DFT results

We ran PBE on IrCoGeSi (P21) (-1.5% uniaxial strain along [100]) (remark: doubtful) and found that its average DOS within approximately ±0.2 eV of the Fermi level is 0.261 states/eV per atom.

We ran PBE on Sr2CoTeO6 (I4/m) and found that its average DOS within approximately ±0.2 eV of the Fermi level is 0.547 states/eV per atom, its spin polarization near the Fermi level is -96.24 % and its highest spin magnetic moment among all atomic sites is 2.695 μ_B. When Sr2CoTeO6 (P21/c) is measured, the ordered moment is 2.15 μB (for Co, at 2.9 K, by neutron diffraction, on a powder).

We ran r2SCAN+SOC on ThCu2Sn2 (P4/nmm) ((001) in-plane biaxial strain of -1%) and found that its average DOS within approximately ±0.2 eV of the Fermi level is 0.228 states/eV per atom.

We ran rSCAN on LiIn (R-3m) and found that its average DOS within approximately ±0.2 eV of the Fermi level is 0.450 states/eV per atom.

When Ni3Sn2Bi2 (Cm) ([100] axis strained uniaxially by +2%) is calculated with r2SCAN, the average DOS within approximately ±0.2 eV of the Fermi level is 0.494 states/eV per atom.

When MoReSe4 (P-6m2) (P = 1.5 GPa) is calculated with optB88-vdW, the average DOS within approximately ±0.2 eV of the Fermi level is 0.519 states/eV per atom.

When C15 Au2Bi is calculated with rVV10, the average DOS within approximately ±0.2 eV of the Fermi level is 0.239 states/eV per atom.

When VMn2Si (Fm-3m) is calculated with BLYP, the average DOS within approximately ±0.2 eV of the Fermi level is 0.638 states/eV per atom, the average band velocity magnitude at E_F is 2.360 10⁵ m/s, the spin polarization near the Fermi level is -74.33 % and the highest spin magnetic moment among all atomic sites is 0.700 μ_B.

When NbC (P-6m2) is calculated with PBEsol, the average DOS within approximately ±0.2 eV of the Fermi level is 0.803 states/eV per atom.

We ran PBEsol on TaTiRu2 (P4/mmm) (+4.5% shear, axes [110] and [001]) (remark: doubtful) and found that its average DOS within approximately ±0.2 eV of the Fermi level is 0.854 states/eV per atom.

When Co2PtCu4 (R3m) ((0001) in-plane biaxial strain of -3.6%) is calculated with LDA (VWN), the average DOS within approximately ±0.2 eV of the Fermi level is 0.769 states/eV per atom, the spin polarization near the Fermi level is -55.17 % and the highest spin magnetic moment among all atomic sites is 1.602 μ_B.

When C15 NaPt2 (Fd-3m) (P = 2.5 GPa) is calculated with WC, the average DOS within approximately ±0.2 eV of the Fermi level is 0.383 states/eV per atom.

We ran AM05 on Li2CuBi (Fm-3m) (at 16 GPa) and found that its average DOS within approximately ±0.2 eV of the Fermi level is 0.274 states/eV per atom and its average band velocity magnitude at E_F is 8.510 10⁵ m/s.

When RuNiSi4 (R-3m) (at 6 GPa) is calculated with PBE, the average DOS within approximately ±0.2 eV of the Fermi level is 0.334 states/eV per atom.

We ran PBE on MnCoNi2B2 (Fmm2) and found that its average DOS within approximately ±0.2 eV of the Fermi level is 0.829 states/eV per atom, its spin polarization near the Fermi level is -5.30 % and its highest spin magnetic moment among all atomic sites is 1.807 μ_B.

When InAuO (Cmme) is calculated with PBEsol, the average DOS within approximately ±0.2 eV of the Fermi level is 0.095 states/eV per atom.

When Ti2VSe3Te3 (P3m1) is calculated with PBE+D3(BJ), the average DOS within approximately ±0.2 eV of the Fermi level is 0.492 states/eV per atom, the spin polarization near the Fermi level is 17.16 % and the highest spin magnetic moment among all atomic sites is 1.017 μ_B.

We ran r2SCAN on Zr4GaAlC2 (P-6m2) and found that its average DOS within approximately ±0.2 eV of the Fermi level is 0.313 states/eV per atom.

We ran LDA on Ni5Pd3 (I4/mmm) and found that its average DOS within approximately ±0.2 eV of the Fermi level is 1.787 states/eV per atom, its spin polarization near the Fermi level is -74.96 % and its highest spin magnetic moment among all atomic sites is 0.781 μ_B.

When Cu2CdSnO4 (P-3m1) (P = 8 GPa) is calculated with PBE+U+D3(BJ), the average DOS within approximately ±0.2 eV of the Fermi level is 0.499 states/eV per atom and the highest spin magnetic moment among all atomic sites is 0.003 μ_B.

We ran PBE on Li4NiPdAs4 (C2/m) ((001) in-plane biaxial strain of +1%) and found that its average DOS within approximately ±0.2 eV of the Fermi level is 0.197 states/eV per atom.

We ran TPSS on B2 TaRu (Pm-3m) and found that its average DOS within approximately ±0.2 eV of the Fermi level is 1.473 states/eV per atom and its average band velocity magnitude at E_F is 3.529 10⁵ m/s.

When TaNbN (Cm) (+1.5% biaxial strain in the (001) plane) is calculated with PBE, the average DOS within approximately ±0.2 eV of the Fermi level is 0.367 states/eV per atom.

We ran LAK on WC-type WN and found that its average DOS within approximately ±0.2 eV of the Fermi level is 0.504 states/eV per atom and its average band velocity magnitude at E_F is 7.170 10⁵ m/s.

We ran PBE on Ti3GaN4 (Pm-3m) (on the lattice of ScTi3N4) and found that its average DOS within approximately ±0.2 eV of the Fermi level is 0.466 states/eV per atom.

When ZnGePAs (R3m) is calculated with rSCAN, the average DOS within approximately ±0.2 eV of the Fermi level is 0.194 states/eV per atom and the average band velocity magnitude at E_F is 4.222 10⁵ m/s.

When BaFe2HfO6 (P4/mmm) is calculated with PBEsol, the average DOS within approximately ±0.2 eV of the Fermi level is 0.527 states/eV per atom, the spin polarization near the Fermi level is -54.70 % and the highest spin magnetic moment among all atomic sites is 1.877 μ_B.

When InLiO (P4/mmm) ((110) in-plane biaxial strain of +3%) is calculated with WC, the average DOS within approximately ±0.2 eV of the Fermi level is 0.165 states/eV per atom and the average band velocity magnitude at E_F is 7.169 10⁵ m/s.

We ran AM05 on PtH (Fm-3m) and found that its average DOS within approximately ±0.2 eV of the Fermi level is 0.258 states/eV per atom and its average band velocity magnitude at E_F is 7.437 10⁵ m/s.

When BiSbS3 (R3m) (P = 8 GPa) is calculated with LDA, the average DOS within approximately ±0.2 eV of the Fermi level is 0.215 states/eV per atom.

We ran r2SCAN on 4H hexagonal Ag ((0001) in-plane biaxial strain of +2.4%) and found that its average DOS within approximately ±0.2 eV of the Fermi level is 0.260 states/eV per atom and its average band velocity magnitude at E_F is 14.20 10⁵ m/s.

When SrPbRu2O6 (I-42m) is calculated with r2SCAN+rVV10, the average DOS within approximately ±0.2 eV of the Fermi level is 0.295 states/eV per atom, the spin polarization near the Fermi level is -72.81 % and the highest spin magnetic moment among all atomic sites is 1.404 μ_B.